Computed values

formula  space group  theory  result  lab value
LaOsI  P-3m1  vdW-DF-cx  formation enthalpy -0.8 eV/atom  -
BeMnSiO4  Pc  r2SCAN+U  largest atomic magnetic moment 4.14 μB; saturation magnetisation μ_0M_s 0.00 T; ferromagnetic stabilization energy relative to the lowest competing magnetic order -7.6 meV per magnetic atom  -
rubidium lutetium sulfide RbLuS2  P63/mmc, No. 194  HSE06  calculated E_gap 3.3 eV  RbLuS2 (R-3m): optical gap = 4.0 eV (at room temperature, from photoluminescence excitation spectra, on an Eu-doped single crystal)
Mg3(SO4)2(TeO3)  P1, No. 1  r²SCAN  calculated direct gap Eg^dir 5.19 eV  -